First-principles data

| Crystal | Symmetry | System | Method | Remark | Result | measured |
|---|---|---|---|---|---|---|
| Sc4Se3Te3 | - | sheet | HSE06 | - | calculated lowest direct bandgap 1.304 eV | - |
| Sr2GaNbO6 (strontium gallium niobium oxide) | #123 | - | PBEsol | doubtful | average electron effective mass 0.41 mₑ | - |
| NaBBr4 | #63 | - | PBE+D3(BJ) | doubtful: it relaxed to a cell whose proportions differ from the given one's by over 8% | V/N 28.5 Å³/atom | - |
| MgHgS10 (magnesium mercury sulfide) | #12 | - | LDA | doubtful: it includes the strain energy of another functional's geometry | E_form -0.14 eV/atom | - |
| intermetallic Fe2PtNi | #47 | +1% biaxial strain parallel to (001) | PBEsol | - | V/N 12.3 Å³/atom | - |
| Zr2Br5Cl3 | P1 | -2.4% biaxial strain in the (010) plane | LDA | - | average electron effective mass 2.20 mₑ | - |
| GaBP2 | #115 | -1% biaxial strain parallel to (001) | PBEsol | - | strain perpendicular to the (001) plane 0.634 % | - |
| SbGaSe2Te | R3m | - | r2SCAN+D3(BJ)-ATM | - | V/N 26.1 Å³/atom | - |
| WGeSi | #8 | -3% uniaxial strain parallel to [010] | PBEsol | - | average DOS within approximately ±0.4 eV of the Fermi level 0.214 states/eV per atom; ΔE vs. the undeformed cell 14.17 meV per atom; σ (uniaxial, tension positive) -10.58 GPa | - |
| Sn2ZrTiO6 | Amm2 | - | PW91 | - | calculated E_g 1.54 eV | - |
| HfTiS4 | I-4m2 | at 5 GPa | PBE | doubtful | average DOS within approximately ±0.2 eV of the Fermi level 0.121 states/eV per atom | - |
| intermetallic Zr3Ta2 | #156 | - | EAM (force field) | doubtful: it relaxed to a cell whose proportions differ from the given one's by over 8% | Hill-averaged shear modulus G_H 26.03 GPa; E_VRH 72.30 GPa; elastic stiffness constant C11 141.3 GPa; elastic stiffness constant C12 106.3 GPa; elastic stiffness constant C13 73.19 GPa; elastic stiffness constant C33 185.8 GPa | - |
| MnCoPdNi | Pmmm | +1% biaxial strain in the (001) plane, other dimensions held | PBEsol | - | total magnetic moment per atom 1.42 μ_B/atom | - |
| intermetallic AgCuAl | #156 | - | PBEsol | - | average DOS within approximately ±0.2 eV of the Fermi level 0.306 states/eV per atom; Fermi velocity averaged over the Fermi surface 9.171 10⁵ m/s; Hill-averaged shear modulus G_H 39.35 GPa; E_VRH 106.5 GPa; elastic stiffness constant C11 176.5 GPa; elastic stiffness constant C12 99.52 GPa | - |
| Nb2AlC MAX phase | P63/mmc | +1.5% biaxial strain in the (0001) plane, other dimensions held | PBE | - | average DOS within approximately ±0.2 eV of the Fermi level 0.422 states/eV per atom; ΔE vs. the undeformed cell 7.888 meV per atom; average of the two in-plane principal stresses (tension taken as positive) 5.576 GPa | - |
| CuLaOTe | #129 | strained +2.25% in shear between [110] and [001] | PBE | - | average nearest-neighbor distance 2.532 angstrom; shortest Cu–neighbor distance in the first coordination shell 2.659 angstrom; maximum first-shell bond length around copper 3.180 angstrom | - |
| NbZrSrKO6 | #129 | - | PBEsol | doubtful | average electron effective mass 0.42 mₑ | - |
| CsAu3O2 (cesium gold oxide) | #164 | -2.25% biaxial strain parallel to (10-10) | HSE06@PBE | - | calculated lowest direct bandgap 2.816 eV | - |
| Co4N (cobalt nitride) | #221 | strained +3.38% in shear between [001] and [110] | PBE | - | average DOS within approximately ±0.2 eV of the Fermi level 1.318 states/eV per atom; spin polarisation near the Fermi level -80.70 %; maximum local spin moment 1.947 μ_B; ΔE vs. the undeformed cell 2.838 meV per atom; shearing stress 2.630 GPa | Co4N (Pm-3m): ordered moment = 1.43 μB (film, for Co, 300 K, XMCD) |
| RbAu3Se2 (rubidium gold selenide) | #164 | +2.4% biaxial strain parallel to (0001) | PBEsol | - | strain perpendicular to the (0001) plane -3.705 % | - |
| hexagonal Lu2O3 | - | +0.75% biaxial strain parallel to (0001) | PBE+D3 | without LO-TO splitting | ω_max(Γ) 516 1/cm | unstrained Lu2O3 (Ia-3): highest zone-centre phonon = 612 cm⁻¹ (Raman) |
| TaC (tantalum carbide) | #194 | - | CHGNet 0.3.0 (machine-learned potential) | - | lowest zone-center optical phonon frequency (negative if imaginary) 81.10 1/cm | - |
| TiSiC2 | P3m1 | - | LDA | - | a 3.152 angstrom; c-axis length 15.78 angstrom; density ρ 3.670 g cm⁻³; average nearest-neighbor distance 1.918 angstrom; shortest Ti–neighbor distance in the first coordination shell 1.958 angstrom; maximum first-shell bond length around titanium 2.054 angstrom | - |
| alpha-Tl | - | 3 GPa | r2SCAN | - | V/N 28.0 Å³/atom | Tl (P63/mmc) at ambient pressure: volume = 28.04 Å³/atom (5 K, diffraction) |
| Hf2SnSe6 (hafnium tin selenide) | #71 | 2 GPa | MACE-MPA-0 (machine-learned potential) | - | V/N 23.3 Å³/atom | - |
| intermetallic MgCu2 | #227 | -0.75% biaxial strain parallel to (111) | PBEsol | - | a 6.920 angstrom; density ρ 6.070 g cm⁻³; average nearest-neighbor distance 2.580 angstrom; shortest Cu–neighbor distance in the first coordination shell 2.436 angstrom; maximum first-shell bond length around copper 2.457 angstrom; strain perpendicular to the (111) plane 0.567 % | unstrained MgCu2 (C15 MgCu2 type, Fd-3m): a = 7.027 Å; unstrained MgCu2 (Fd-3m): density = 5.76 g/cm³ (single crystal, 298 K) |
| MgCdAl4O8 (magnesium cadmium aluminum oxide) | #216 | - | PBE | doubtful: it includes the strain energy of another functional's geometry | E_form -2.70 eV/atom | - |
| HfTi3AlN3 | P-3m1 | +3.6% uniaxial strain along [0001] | HSE06 | - | calculated E_g 0.00 eV | - |
| MgZnO2 | R-3m | - | PBEsol | - | E_form -2.06 eV/atom | - |
| Nb3Si (niobium silicide) | #82 | -1.5% biaxial strain parallel to (001) | SevenNet-0 (machine-learned potential) | - | ΔE vs. the undeformed cell 5.387 meV per atom; average of the two in-plane principal stresses (tension taken as positive) -3.457 GPa | - |
| Fe9CoPtPd | Pm | - | PBEsol | - | total magnetic moment per atom 2.20 μ_B/atom | - |
| CuGeO2 | #129 | 5 GPa | PBE | - | calculated E_g 0.00 eV | - |